{"formula": "ordered In0.25Al0.75P0.5Sb0.5", "sg": "R3m", "xc": "HSEsol", "calculated smallest direct gap [eV]": 1.100}
{"formula": "Sn2NF4I", "sg": "Pmmm", "xc": "PBE+D3(BJ)", "calculated band gap [eV]": 0.0}
{"formula": "B3N2P", "sg": "Imm2", "case": "+3% [001]/[100] shear strain", "xc": "GW (G₀W₀@PBE)", "calculated band gap [eV]": 1.8}
{"formula": "Fe", "sg": "Fm-3m", "xc": "GGA-PBEsol", "remark": "doubtful", "volume [Å³ per atom]": 10, "measured": "Fe (Im-3m): volume = 11.84 Å³/atom (diffraction)"}